Computed values

| Crystal | Space group | System | Method | Remark | Result | measured |
|---|---|---|---|---|---|---|
| Na3HF2 | Immm | -1.6% uniaxial strain along [001] | r2SCAN | - | unit-cell parameter a 3.306 Å; b lattice parameter 4.653 Å; lattice constant c 9.711 Å; density 2.400 g/cc; mean distance to the closest neighbouring atom 2.299 Å; d_min(H–first shell) 2.326 Å | - |
| monoclinic NO2 | - | - | r2SCAN+D3(BJ) | doubtful | unit-cell parameter a 5.901 Å; b lattice parameter 4.655 Å; mean distance to the closest neighbouring atom 1.185 Å; d_min(N–first shell) 1.184 Å; maximum first-shell bond length around nitrogen 1.186 Å | a = 5.917, b = 4.758 Å (diffraction, on the paper's own axes) |
| AgIn3 | P4/mmm | - | PBEsol | - | unit-cell parameter a 3.228 Å; lattice constant c 8.655 Å; density 8.331 g/cc; mean distance to the closest neighbouring atom 3.037 Å | - |
| Ni5Sn | Cmmm | - | r2SCAN | - | unit-cell parameter a 3.673 Å; b lattice parameter 10.73 Å; lattice constant c 3.626 Å; density 9.580 g/cc; mean distance to the closest neighbouring atom 2.489 Å; mean nearest-neighbour (NN) distance of tin for a coordination number of 12 2.599 Å | - |